Calculated properties

CdSnSe2 (space group P-6m2, No. 187) by LDA (remark: doubtful: it includes the strain energy of another functional's geometry) => formation energy -0.21 eV/atom
ScAlCO (space group R-3m, No. 166) by LDA => volume 11.2 Å³/atom; vs experiment: volume = 11.55 Å³/atom (293 K, diffraction)
Cu2ScGaO4 (space group P-3m1, No. 164) by PBE => shear modulus (Hill average) 49.62 GPa, Young's modulus (Hill average) 132.9 GPa, elastic constant C11 197.9 GPa, elastic constant C12 72.91 GPa, elastic constant C13 94.55 GPa
ordered Hf0.375Ti0.625N (space group P-4m2, No. 115) by BLYP (remark: doubtful: it includes the strain energy of another functional's geometry) => energy relative to the Pmmm order -2.444 meV/atom